DFT results

At the r²SCAN+rVV10 level, SrMg<sub>8</sub>Zn<sub>3</sub>Te<sub>12</sub> (strontium magnesium zinc telluride) (No. 1) shows an enthalpy of formation of -0.93 eV/atom.
At the r²SCAN+rVV10 level, ErBiCl6 (Amm2) shows an enthalpy of formation of -1.96 eV/atom.
At the r2SCAN meta-GGA level, manganotapiolite (MnTa<sub>2</sub>O<sub>6</sub>) shows an enthalpy of formation of -2.89 eV/atom.
According to r2SCAN meta-GGA, intermetallic TiCuAl (No. 74) has an enthalpy of formation of -0.39 eV/atom.
According to r²SCAN+rVV10, ordered Si<sub>2</sub>Te<sub>0.5</sub>S<sub>0.5</sub> (No. 11) (treated as non-magnetic) has an enthalpy of formation of -0.04 eV/atom.
According to r²SCANh, Sn<sub>7</sub>RuO<sub>16</sub> (tin ruthenium oxide) (No. 5) has an enthalpy of formation of -1.74 eV/atom.
At the r2SCAN meta-GGA level, Cu<sub>2</sub>In<sub>2</sub>Te<sub>3</sub>S (No. 5) shows an enthalpy of formation of -0.41 eV/atom.
At the r2SCAN meta-GGA level, YHfN<sub>2</sub> (yttrium hafnium nitride) (No. 166) shows an enthalpy of formation of -1.94 eV/atom.
According to HSE06 hybrid DFT, Ag4CdSi2S7 (Cc) has an enthalpy of formation of -0.53 eV/atom.
At the r2SCAN meta-GGA level, YSc15In32O72 (P3) shows an enthalpy of formation of -2.48 eV/atom.
At the r²SCAN+rVV10 level, intermetallic In<sub>2</sub>SnBi<sub>2</sub> (No. 12) shows an enthalpy of formation of 0.09 eV/atom.
According to r2SCAN meta-GGA, Na<sub>3</sub>Sr<sub>3</sub>GaP<sub>4</sub> (sodium strontium gallium phosphide) (No. 186) has an enthalpy of formation of -0.96 eV/atom.
According to r²SCAN+rVV10, KAgPS<sub>3</sub> (No. 12) has an enthalpy of formation of -0.69 eV/atom.
At the r2SCAN meta-GGA level, Mo26Au (Im-3m) (no spin) shows an enthalpy of formation of 0.06 eV/atom.
According to r²SCANh, monoclinic Cu<sub>2</sub>GeS<sub>3</sub> has an enthalpy of formation of -0.45 eV/atom. Experiment gives Cu2GeS3 (Cc) a formation enthalpy of -213.7 kJ/mol (298 K, EMF with Cu4RbCl3I2 solid electrolyte).
At the r²SCAN+U level, PbVO(P<sub>2</sub>O<sub>7</sub>) (No. 19) shows an enthalpy of formation of -2.38 eV/atom.